First-principles data

r2SCAN+D3(BJ) predicts that rhombohedral Zr₃Se₅Te (R3) (-1.5% biaxial strain in the (0001) plane) has a unit-cell parameter a of 6.517 Å, a lattice constant c of 19.10 Å, a density ρ of 5.646 g/cm^3, an average nearest-neighbour interatomic distance of 2.699 Å, a shortest Te–neighbor distance in the first coordination shell of 2.889 Å and a maximum first-shell bond length around tellurium of 2.889 Å.
DFT (PBEsol) gives hexagonal CdSe (cadmium selenide) (P6₃/mmc) an elastic constant C33 of 118.0 GPa, an elastic constant C44 of 7.31 GPa, a Poisson's ratio νH in the Hill approximation of 0.412, a longitudinal wave velocity of the polycrystalline aggregate of 3.558 km s⁻¹, a speed of sound (shear waves, polycrystal) of 1.377 km s⁻¹ and a Debye temperature ΘD from the average sound velocity of 164.1 K. Experimentally, CdSe (P63mc) has a Poisson's ratio of 0.37, a longitudinal speed of sound of 3.57 km/s (single crystal, low temperature, resonant Brillouin scattering), a transverse speed of sound of 1.54 km/s (300 K) and a Debye temperature of 181 K.
SevenNet-l3i5 (machine-learned potential) gives tetragonal Ce₂Co₂PbGeH₂ (P4mm) a ΔEf of -0.43 eV/atom.
PET-OMat-S (machine-learned potential) gives monoclinic Pr₂Ru₂Al₂C (C2/m) a Hill shear modulus of 39.67 GPa, a Young's modulus (Voigt–Reuss–Hill average) of 103.5 GPa, a Poisson's ratio νH in the Hill approximation of 0.304, a longitudinal wave velocity of the polycrystalline aggregate of 4.617 km s⁻¹, a speed of sound (shear waves, polycrystal) of 2.450 km s⁻¹ and a Debye temperature ΘD from the average sound velocity of 301.6 K.
DFT-LDA predicts that monoclinic PbIBr₂ (C2/m) (remark: doubtful) has a harmonic mean of the directional hole effective masses of 3.238 mₑ.
PET-OMat-S (machine-learned potential) predicts that tetragonal LaPtPb₂Si (I4mm) has a Hill shear modulus of 18.28 GPa, a Young's modulus (Voigt–Reuss–Hill average) of 50.49 GPa, an elastic constant C11 of 91.62 GPa, an elastic constant C12 of 56.84 GPa, an elastic constant C13 of 61.98 GPa and an elastic constant C33 of 89.59 GPa.
DFT-LDA gives Sn2BiNbO6 (R3) (+1.5% uniaxial strain along [11-20]) a calculated direct band gap of 2.383 eV.
DFT (PBEsol) predicts that monoclinic CaFeIrGe₂ (C2) (remark: doubtful: it relaxed to a cell whose proportions differ from the given one's by over 8%) has a net magnetic moment μ of 0.13 μB/atom.
DFT (PBEsol) predicts that tetragonal PdNiGe (P4/nmm) has a ΔEf of -0.51 eV/atom.
PET-MAD-S 1.6 (machine-learned potential) predicts that monoclinic In₂TaNbO₈ (P2) (+1.2% biaxial strain in the (010) plane) has an E_strained − E_unstrained of 3.152 meV per atom and a direction-averaged in-plane stress σip (positive for tension) of 3.472 GPa.
DFT (PBEsol) gives Pt3Ir2Al (Cmmm) a ΔEf of -0.26 eV/atom.
r2SCAN meta-GGA gives Ir4AuSn5 (P4/mmm) (remark: doubtful: it includes the strain energy of another functional's geometry) a ΔEf of 0.13 eV/atom.
r2SCAN-L gives Y2PdZn (P4/mmm) a mean atomic volume of 22.0 A^3/atom.
rev-vdW-DF2 gives orthorhombic HgSnS₂ (Amm2) (on the lattice of PbSnS2) a density of states within about 0.2 eV of the Fermi energy of 0.353 states/eV per atom and an average band velocity magnitude at EF of 3.495 10⁵ m/s.
SevenNet-0 (machine-learned potential) gives RuIrNi4Al2C (P4/mmm) (+3.6% uniaxial strain along [110], other dimensions held) an E_strained − E_unstrained of 11.60 meV per atom and a tension-positive uniaxial stress of 8.429 GPa.
DFT (PBEsol) gives orthorhombic ZrCrSi₄C₆ (Pmm2) (-3% uniaxial strain along [001], other dimensions held) a calculated bandgap of 0.00 eV.
HSE06 hybrid DFT gives trigonal MoSn₂S₂Se₄ (P3m1) (at 4.5 GPa) a calculated bandgap of 0.00 eV.
r2SCAN+D3(BJ) predicts that triclinic C₁₀H₂₀MgO₁₂ (P1̄) (at 1 GPa) has a unit-cell parameter a of 5.262 Å, a length of lattice vector b of 6.361 Å, a lattice constant c of 11.13 Å, a density ρ of 1.725 g/cm^3, an average nearest-neighbour interatomic distance of 1.113 Å and a shortest H–neighbor distance in the first coordination shell of 0.970 Å. In the lab, C10H20MgO12 (P-1) shows a = 5.568, b = 6.366, c = 11.62 Å (296 K, X-ray diffraction, on the paper's own axes).
DFT-LDA predicts that tetragonal Hf₃Fe₂Ni (I4/mmm) (I4/mmm order with 67% unlike pairs) has a density of states within about 0.4 eV of the Fermi energy of 0.818 states/eV per atom.
PBEsol+DMFT gives cubic TiCu₂Ga (Fm3̄m) a calculated bandgap of 0.00 eV.
DFT (PBEsol) gives CuAl2-type dichromium boride (+2% uniaxial strain along [001], other dimensions held) a density of states within about 0.2 eV of the Fermi energy of 0.869 states/eV per atom, an E_strained − E_unstrained of 5.649 meV per atom and a tension-positive uniaxial stress of 9.915 GPa.
r2SCAN meta-GGA gives Ti3Si5C8 (P3m1) (on the lattice of Zr3Si5C8) a harmonic mean of the directional hole effective masses of 0.630 mₑ.
HSE12s predicts that FePtAl2 (P4/mmm) has a mean atomic volume of 12.6 A^3/atom.
RPA@r2SCAN predicts that rhombohedral MoAg (R3̄m) has an energy relative to the Pmma phase of -3.22 meV per atom.